orthorhombic Ti3VCN3 (Pmm2) | r2SCAN | E_f -1.58 eV/atom
Sr2Al7GaS14 (P1) | optPBE-vdW (remark: doubtful: it includes the strain energy of another functional's geometry) | E_f -1.41 eV/atom
tetragonal Na2BaSiS4 (I-42m) | PET-OMAD-S+D3(BJ) (machine-learned potential) | E_f -1.45 eV/atom
tetragonal LaYP2 (P4/mmm) | PBEsol | E_f -1.58 eV/atom
rhombohedral Ge8S3SeTe4 (R-3m) | r2SCAN | E_f -0.04 eV/atom
RuCuAl2 (Cmme) | WC (remark: doubtful: it includes the strain energy of another functional's geometry) | E_f -0.49 eV/atom
monoclinic MgAgInSe3 (Cm) | HSE06 | E_f -0.82 eV/atom
BaCa3O4 (P4/mmm) | LDA | E_f -3.14 eV/atom
NbOI2 (C2/m) | MACE-MPA-0+D3(BJ) (machine-learned potential) | E_f -1.56 eV/atom
tetragonal Sc3Pt2Mg (P4/mmm) | PBEsol | E_f -0.84 eV/atom
tetragonal Ti5Rh3 (P4/mmm) | HSE06 (remark: doubtful: it includes the strain energy of another functional's geometry) | E_f -0.80 eV/atom
orthorhombic Pb2ZnO3 (Immm) | RPA@r2SCAN | E_f -1.11 eV/atom
rhombohedral Mg2Zn3S3Se2 (R3m) | r2SCAN | E_f -1.14 eV/atom
monoclinic AgZnGaSe3 (Cm) | r2SCAN | E_f -0.62 eV/atom
Ti2NbIr (Ama2) | r2SCAN+D3(BJ)-ATM | E_f -0.60 eV/atom
triclinic MgCdSi2SbP3 (P1) | PET-OMat-S (machine-learned potential) | E_f -0.21 eV/atom
RuGe2Al6 (P-62m) | optB86b-vdW | E_f -0.20 eV/atom
half-Heusler ScPtSb (F-43m) | WC | E_f -1.19 eV/atom
monoclinic InGa2AlP4 (Cm) | r2SCAN+rVV10 (remark: doubtful: it includes the strain energy of another functional's geometry) | E_f -0.50 eV/atom
cubic TiAu2Cd (Fm-3m) | rev-vdW-DF2 (remark: doubtful: it includes the strain energy of another functional's geometry) | E_f -0.31 eV/atom
rhombohedral Zr2Ir3In2 (R-3m) | optB88-vdW (remark: doubtful: it includes the strain energy of another functional's geometry) | E_f -0.65 eV/atom
monoclinic TiGeP2O (Cc) | WC | E_f -0.71 eV/atom
rhombohedral AgTlSe2 (R-3m) | r2SCAN+D3(BJ) | E_f -0.21 eV/atom
hexagonal Ca6SeS5 (P-62m) | HSE06 | E_f -2.22 eV/atom
Ir3PtGe4 (P4/mmm) | LAK (remark: doubtful: it includes the strain energy of another functional's geometry) | E_f 0.11 eV/atom
triclinic LaSeO3F (P-1) | WC (remark: doubtful: it includes the strain energy of another functional's geometry) | E_f -2.39 eV/atom
orthorhombic W5Ag (Cmmm) | TPSS (remark: doubtful: it includes the strain energy of another functional's geometry) | E_f 0.47 eV/atom
hexagonal Ag2CoSn (P6_3/mmc) | BLYP (remark: doubtful: it includes the strain energy of another functional's geometry) | E_f 0.35 eV/atom
tetragonal ZrGeO4 (I4_1/amd) | LDA (remark: doubtful: it includes the strain energy of another functional's geometry) | E_f -2.95 eV/atom
orthorhombic ScAg (Cmcm) | PET-OMAD-S (machine-learned potential) | E_f -0.25 eV/atom [experimental value: ScAg (Pm-3m): formation enthalpy -52.5 kJ/mol]
monoclinic InGa4AlNAs5 (Cm) | rev-vdW-DF2 (remark: doubtful: it includes the strain energy of another functional's geometry) | E_f -0.26 eV/atom
tetragonal La2Ni2AlSi (P4mm) | PBEsol | E_f -0.60 eV/atom